Computed values

| Compound | Space group | Case | Functional | Remark | Volume [Å³ per atom] | measured |
|---|---|---|---|---|---|---|
| In3BP4 | P-43m | at 2 GPa | PET-MAD-S 1.6 (machine-learned potential) | - | 21 | - |
| SbScSe2Te | R3m | - | PET-OMat-S+D3(BJ) (machine-learned potential) | - | 26 | - |
| HgPb4SnTe6 | P-3m1 | - | MACE-MPA-0 (machine-learned potential) | - | 34 | - |
| cubic cadmium telluride | - | - | r2SCAN+D4 | - | 35 | volume 34.01 Å³/atom (diffraction) |
| Ca3ZnF8 | Cmmm | -2.4% biaxial strain in the (100) plane | DFT (PBE) | - | 15 | - |
| CsLaO2 | P63/mmc | - | MACE-MPA-0 (machine-learned potential) | - | 22 | - |
| Ga2Nb3Ta3 | Pmm2 | -3% uniaxial strain along [100] | PET-OMAD-S (machine-learned potential) | - | 17 | - |
| Ge3Si6Sn7 | Pm | +1.5% biaxial strain in the (010) plane | r2SCAN meta-GGA | - | 27 | - |
| Pb2S3Zn | I4/mmm | - | MACE-MPA-0 (machine-learned potential) | - | 26 | - |
| N5Nb3Ta2 | P-6m2 | -1.5% biaxial strain in the (0001) plane | PET-OMat-S (machine-learned potential) | - | 11 | - |
| AlBNAs | P-6m2 | - | PET-OMat-S+D3(BJ) (machine-learned potential) | - | 15 | - |
| Ga5AlN6 | R3 | - | PET-OMat-S (machine-learned potential) | - | 12 | - |
| B31 nickel monosilicide | - | -1% biaxial strain in the (001) plane | GFN1-xTB (tight binding) | doubtful: it relaxed to a cell whose proportions differ from the given one's by over 8% | 14 | unstrained NiSi (Pnma): volume 12.09 Å³/atom (diffraction) |
| Hg2SSe | Cm | +1.2% biaxial strain in the (001) plane | DFT (PBEsol) | - | 27 | - |
| Cd7S6Se | R3m | - | SevenNet-l3i5 (machine-learned potential) | - | 27 | - |
| In4Ga3BN8 | Pm | - | DFT (PBE) | - | 13 | - |
| KBiS2 | R-3m | P2/m order with 50% unlike pairs | r2SCAN meta-GGA | - | 27 | KBiS2 (R-3m): volume 27.18 Å³/atom (293 K, diffraction) |
| CoGeNiSi | Pmn21 | -3.6% biaxial strain in the (001) plane | DFT-LDA | - | 11 | - |
| CuNiSe2 | P3m1 | - | r2SCAN meta-GGA | - | 18 | - |
| θ-Ga2Cu | P4/mmm | - | DFT (PBEsol) | - | 16 | volume 15.59 Å³/atom (diffraction) |
| Cd2MgSe6Zn3 | P31m | -1.2% uniaxial strain along [1-100] | PET-OMAD-S+D3(BJ) (machine-learned potential) | - | 24 | - |
| LiSbTe2 | R-3m | - | r2SCAN+D3(BJ) | - | 28 | - |
| Pd3Ru2Si10 | I4/mmm | - | DFT-LDA | - | 15 | - |
| Al4CoLa | Pmma | -2.4% uniaxial strain along [001] | CHGNet 0.3.0 (machine-learned potential) | - | 18 | unstrained Al4CoLa (Pmma): volume 18.40 Å³/atom (diffraction) |